compound  symmetry  system  lab value  theory  remark  result
MgPd2Sb  Fm-3m  (111) surface  -  DFT-r2SCAN  -  work function 4.75 eV
H|Ge1Si3|H at +1.5% strain with 16×10¹² electrons per cm²  -  -  -  VASP (PBE, rigid bands)  -  Stark shift of the gap 115 meV; capacitance-equivalent thickness 1.75 nm
Ba2PdH  Fd-3m  (111) surface  -  DFT-r2SCAN  -  surface energy 0.40 J/m²
triclinic CuV2O6  P-1  neutral missing oxygen atom, O-rich  -  r2SCAN+U  -  formation energy 3.28 eV
TaO(AsO4)  Pca21  -  -  DFT-r2SCAN  -  static dielectric constant 16.4
orthorhombic MgAl2S4  C2221  -  MgAl2S4 (Pnma): volume 19.10 Å³/atom (diffraction)  DFT-PBEsol  -  volume 22.1 Å³ per atom
ZnTe grown in a hydrogen ambient (10^0 bar, 1000 °C, anion share 0.5) with P at a doping level of 10^16.8 cm⁻³ and given a post-growth anneal at 400 °C  -  -  -  VASP (PBEsol with hybrid band edges)  -  log10 of the holes per cm³ 17.43; log10 of the compensating charge per cm³ 14.36; supersaturation -0.973 eV
antiperovskite Li3OCl  -  -  -  optB86b-vdW  -  density 2.08 g/cm³; energy above competing phases 17 meV/atom
Tl in Cu at 237 °C and −1.5 GPa  -  -  -  PBEsol energies in the five-frequency model  positive pressure is hydrostatic tension  activation energy of the solute's diffusion 1.84 eV
TaWB6  R3m  (10-11) surface  -  DFT-r2SCAN  -  surface energy 3.14 J/m²
rhombohedral RbLaPt4  R-3m  -  -  r2SCAN+rVV10  -  bulk modulus 119 GPa; shear modulus 42 GPa; Young's modulus 113 GPa
Rh3Te  I4/mmm  no spin  -  DFT-r2SCAN  -  formation energy -0.14 eV per atom
orthorhombic CaCN2  Pnma  -  CaCN2 (R-3m): volume 14.54 Å³/atom (diffraction)  DFT-r2SCAN  -  volume 14.0 Å³ per atom
LaAg2Si2  I4/mmm  (112) surface  -  DFT-PBE  -  surface energy 1.03 J/m²
trigonal Pb2TeI2  P-3m1  -  -  DFT-HSE06  -  calculated band gap 2.00 eV
Na2ThAs2  P-3m1  -  -  DFT-r2SCAN  -  volume 26.4 Å³ per atom